Simulation summary

* Ca4SeTe3 (P-4m2): PET-OMAD-S (machine-learned potential) volume 35.8 A^3/atom
* SnSi6Ge7 (R3), (0001) biaxial strain, ε = +0.8%: GFN1-xTB (tight binding) CBM effective mass 0.33 m_e
* InGaSe2, atomically thin sheet, biaxial in-plane strain ε = +0.75%: r2SCAN meta-GGA (remark: doubtful) EA 4.45 eV
* SbAlPAs (P3m1): HSE06 hybrid DFT calculated minimum vertical band gap 0.888 eV
* TiBNP (P-6m2): rev-vdW-DF2 formation enthalpy -0.65 eV per atom
* L12 Pd3Fe (Pm-3m): r2SCAN meta-GGA DOS near EF (about ±0.2 eV) 0.596 states/eV per atom, spin polarization P close to the Fermi level -52.47 %, arithmetic mean of the Voigt and Reuss shear moduli 74.55 GPa, modulus of elasticity (Hill average) 197.7 GPa, elastic stiffness coefficient c11 252.9 GPa, elastic stiffness coefficient c12 157.4 GPa; vs lab value: C11 = 206 GPa (L12 ordered (Cu3Au type), 80 K)
* Cr3PdN (Pm-3m): DFT (PBE) (remark: doubtful) volume 11.3 A^3/atom
* TiW (Cmmm), uniaxial strain ε = +1.2% along [001]: EAM (force field) lowest optical phonon frequency at Γ (imaginary shown as negative) 93.29 cm^-1
* Tl2OsBr6 (Fm-3m): DFT-LDA magnetic moment per atom 0.20 μB/atom
* Pd5NiGeSi2 (Amm2): r2SCAN meta-GGA DOS near EF (about ±0.2 eV) 0.209 states/eV per atom
* α-silicon nitride, (0001) biaxial strain, ε = +0.75%: DFT (PBE) lattice strain perpendicular to the (0001) planes -0.396 %
* MgCd2HgTe4 (Cm): DFT (PBE) formation enthalpy -0.48 eV per atom
* indium (I41/amd): DFT (PBE) avg. NN distance rNN 3.099 angstrom, unit-cell parameter a 5.995 angstrom, c 3.140 angstrom, average distance from the In site to its 6 nearest neighbors 3.112 angstrom
* zinc-blende ZnS (F-43m): r2SCAN+D3(BJ) calculated band-gap energy 2.81 eV; vs lab value: band gap = 3.84 eV (β, zincblende)
* half-Heusler yttrium platinum bismuthide: DFT (PBEsol) (remark: without LO-TO splitting) highest optical phonon frequency at Γ 164 cm^-1
* cubic hafnium dioxide (Fm-3m): DFT (PBE) volume 11.0 A^3/atom; vs lab value: volume = 11.15 Å³/atom (diffraction)